Nb<sub>2</sub>CO (R-3m) | LAK | computed energy gap: 0.00 eV
PbZnSTe (P4/mmm), at 1 GPa | WC | computed energy gap: 0.00 eV
SrCa<sub>2</sub>F<sub>6</sub> (P-3m1) | HSE03 | computed energy gap: 8.97 eV
GaTe, sheet, +0.5% biaxial strain in its plane | PBE0@PBE | computed energy gap: 2.75 eV
W<sub>2</sub>NbCrN<sub>4</sub> (P3m1), -1% biaxial strain in the (0001) plane | DFT (r2SCAN) | computed energy gap: 0.00 eV
Zr<sub>3</sub>W<sub>3</sub>Sb<sub>2</sub> (R32) | DFT-PBEsol | computed energy gap: 0.00 eV
ordered In<sub>0.8</sub>Al<sub>0.2</sub>P<sub>0.2</sub>As<sub>0.8</sub> (Cm) | rev-vdW-DF2 (remark: doubtful: the gap is so narrow that the bands may be crossed or inverted) | computed energy gap: 0.06 eV
ordered Zr<sub>0.5</sub>Ti<sub>0.5</sub>O<sub>2</sub> (I-4m2), -0.8% biaxial strain in the (001) plane | DFT-PBE | computed energy gap: 2.26 eV; vs measured: unstrained Zr0.5Ti0.5O2 (alloy, Pbcn): band gap 3.65 eV (diffuse reflectance at room temperature)
ordered In<sub>0.5</sub>Al<sub>0.5</sub>N (P3m1), -1.5% uniaxial strain along [0001] | hybrid DFT (HSE06) | computed energy gap: 1.84 eV; vs measured: In0.5Al0.5N (alloy, wurtzite, P63mc): optical gap 2.56 eV (film, sputtered on sapphire, degenerate n-type 10^20-10^21 cm-3, Burstein-Moss shifted)
h-BN (P6<sub>3</sub>/mmc), +3% biaxial strain in the (0001) plane, other dimensions held | GW (G0W0 from PBE) | computed energy gap: 4.72 eV; vs measured: unstrained BN (hexagonal, P63/mmc): band gap 6.0 eV
RuCo<sub>2</sub>NiSi<sub>8</sub> (Cm), at 4 GPa | DFT-PBEsol | computed energy gap: 0.00 eV
rock-salt CaTe, +2% uniaxial strain along [001] | HSE06@PBE | computed energy gap: 2.37 eV; vs measured: unstrained CaTe (Fm-3m): optical gap 4.1 eV
Cs<sub>2</sub>Pt<sub>3</sub>S<sub>2</sub>Se<sub>2</sub> (Fmm2), -2% biaxial strain in the (001) plane | HSE06@PBE | computed energy gap: 2.35 eV
GeBiSbTe4, sheet, +1% biaxial strain in its plane | WC | computed energy gap: 0.31 eV
ordered PbGe<sub>0.5</sub>Si<sub>0.5</sub>O<sub>4</sub> (Cmm2) | optB86b-vdW | computed energy gap: 0.00 eV
BC<sub>2</sub>N (Pmm2), +4.5% uniaxial strain along [010], other dimensions held | HSE06@PBE | computed energy gap: 2.52 eV; vs measured: unstrained BC2N (phase not stated): band gap 2.1 eV (indirect, high-resolution EELS)
ordered Al<sub>0.25</sub>In<sub>0.25</sub>Ga<sub>0.5</sub>As (P-4m2), -2.25% uniaxial strain along [110] | optB86b-vdW | computed energy gap: 0.26 eV
Sn<sub>2</sub>OF<sub>2</sub> (C2/m), -0.8% biaxial strain in the (100) plane | rev-vdW-DF2 (remark: doubtful: the cell may not be fully relaxed) | computed energy gap: 2.41 eV
WO<sub>2</sub> (P4<sub>2</sub>/mnm), on the lattice of RuO2 | hybrid DFT (HSE06) | computed energy gap: 0.00 eV
CdHgBr2I2 (P-4m2), +1% uniaxial strain along [110], other dimensions held | PBE+D3 | computed energy gap: 1.18 eV
MoReSe<sub>4</sub>, isolated sheet, +1.6% uniaxial strain in its plane, at right angles to a shortest lattice vector, other dimensions held | DFT (LDA) | computed energy gap: 0.00 eV
TaOs<sub>2</sub>Al (Fm-3m) | r2SCAN+rVV10 | computed energy gap: 0.00 eV
BeCo3O4 (I-42m) | WC (remark: not the ground state) | computed energy gap: 0.00 eV
LiCu (Pm-3m), on the lattice of LiAu | LAK | computed energy gap: 0.00 eV